Simulation summary

SrGaSnH [P3m1], +1.6% biaxial strain in the (0001) plane by DFT (PBEsol) => lattice strain perpendicular to the (0001) planes -1.129 %
cesium antimonide [P63/mmc, No. 194] by TASK (remark: doubtful) => harmonic average of the effective mass of holes over crystal directions 1.887 m0
TiWHfC [P-6m2, No. 187] by r2SCAN meta-GGA => V/N 14.9 Å3/atom
NiAs-type scandium monotelluride, uniaxial [0001] strain of -2.4% by DFT (PBEsol) => softest optical mode frequency at q = 0 (negative if unstable) 122.4 cm-1, e-ph resistivity at room temperature (I ∥ ab) 59.84 uOhm cm, phonon-limited resistivity along the c axis at room temperature 31.36 uOhm cm, electron-phonon coupling strength λ 0.352, electronic MFP λ_e (T = 300 K) 4.323 nm
Al4Sb3P [P-43m, No. 215] by PET-MAD-S 1.6+D3(BJ) (machine-learned potential) => alloy formation enthalpy from the F-43m parent compounds AlP and AlSb 52.90 meV per atom
greenockite (cadmium sulfide) by DFT-LDA => harmonic average of the effective mass of holes over crystal directions 0.275 m0; vs expt.: hole mass 0.8 m_e (wurtzite)
NaCl-type tin arsenide, under an applied pressure of 4.5 GPa by DFT (PBEsol) => V/N 22.1 Å3/atom
Ni3PtAl4 [Im-3m, No. 229] by DFT-LDA => V/N 12.2 Å3/atom
Rb2PtC2 [P-3m1] by DFT (PBEsol) => formation enthalpy -0.02 eV/atom
zinc selenide, under an applied pressure of 2 GPa by PET-OMAD-S (machine-learned potential) => bulk modulus K 71 GPa; vs expt.: ZnSe (F-43m) at ambient pressure: bulk modulus 61.8 GPa
B1 calcium sulfide by revPBE+D3(BJ) => V/N 22.1 Å3/atom; vs expt.: volume 23.03 Å³/atom (diffraction)
δ′-niobium nitride [P63/mmc, No. 194], +2% biaxial (0001) strain at constant perpendicular cell length by r2SCAN meta-GGA (remark: without LO-TO splitting) => highest optical phonon frequency at Γ 630 cm-1
wurtzite zinc sulfide by DFT (PBEsol) => elastic stiffness c33 148.0 GPa, elastic stiffness c44 28.34 GPa, VRH Poisson's ratio 0.312, polycrystalline P-wave velocity 5.424 km/s, aggregate shear-wave velocity V_S 2.835 km/s, elastic-constant Debye temperature T_D 352.4 K; vs expt.: C33 140.8 GPa, C44 28 GPa (single crystal, ultrasonic), Poisson's ratio 0.31 (single crystal); ZnS (sphalerite, F-43m): transverse speed of sound 2.56 km/s; ZnS (zincblende, F-43m): Debye temperature 300 K (300 K); ZnS (β, F-43m): longitudinal speed of sound 5.51 km/s
rock salt cesium fluoride [Fm-3m, No. 225] by DFT (PBEsol) => V/N 26.5 Å3/atom; vs expt.: volume 27.11 Å³/atom (diffraction)
rhombohedral antimony [R-3m, No. 166] by DFT (PBEsol) (remark: doubtful) => mean density of states in a window of roughly ±0.2 eV centred on E_F 0.087 states/eV per atom
ZrVC2 [P4/mmm] by DFT (PBE) => formation enthalpy -0.49 eV/atom